DFT results

When Mn2ZnO4 (I4_1/amd, No. 141) is calculated with HSE, the spin moment of Mn is 3.30 μB. Measurements on TmNi2B2C (phase not stated) find a Debye temperature of 320 K (1.5 to 400 K, calorimetric, specific heat). When TmNi2B2C (I4/mmm) is calculated with revTPSS, the longitudinal speed of sound is 6.07 km/s, the transverse speed of sound is 3.08 km/s and the Debye temperature is 464 K. In experiments on K (Im-3m), the bulk modulus is 3.2 GPa (bcc, 298 K). We ran r2SCAN, Reuss's bound at 300 K on bcc K and found that its bulk modulus is 3 GPa. When α-CoI2 (P-3m1, No. 164) is calculated with AM05 (remark: it relaxed far from the starting structure), the volume is 46.7 Å³ per atom. When spinel Ga2ZnO4 (Fd-3m, No. 227) is calculated with B3LYP (remark: the highest polar mode's), the TO phonon at Γ is 535 cm⁻¹. We ran vdW-DF2 on LaTe3 (Cmcm) and found that its volume is 36.8 Å³ per atom. When BiVO8Se2 (P2_1/c, No. 14) is calculated with RPBE (remark: it relaxed far from the starting structure), the calculated least direct gap is 3.12 eV. When LiH (Fm-3m) is measured, the volume is 8.45 Å³/atom (diffraction). We ran B3LYP on rock-salt LiH and found that its volume is 8.0 Å³ per atom. We ran revPBE+D3 on C15 Cr2Zr (Fd-3m, No. 227) and found that its elastic constant C33 is 267 GPa, its elastic constant C44 is 63.0 GPa and its elastic constant C66 is 63.0 GPa. When Ba6SbB3S12 (P21/c) is measured, the volume is 25.59 Å³/atom (293 K, diffraction). We ran GGA-PBEsol on Ba6SbB3S12 (P2_1/c, No. 14) and found that its volume is 24.6 Å³ per atom. Measurements on WMgO4 (P2/c) find a highest zone-centre phonon of 916.8 cm⁻¹ (wolframite, single crystal, Raman scattering). We ran PBE+D3 on wolframite-type WMgO4 (remark: without LO-TO splitting) and found that its top optical phonon is 897 cm⁻¹. When cubic TiBaO3 is calculated with r²SCAN, the cohesive energy is 6.43 eV per atom.